How well do first-principles methods describe ZrCuSiAs (P4/nmm)?

Lattice constant c: calculated: DFT (PBEsol) 9.513 Å; DFT (PBE) 9.687 Å; DFT (r2SCAN) 9.715 Å | expt.: 9.571 Å
Lattice constant a: calculated: DFT (r2SCAN) 3.651 Å; DFT (PBE) 3.675 Å; DFT (PBEsol) 3.639 Å | expt.: 3.674 Å; 3.661 Å (powder X-ray diffraction)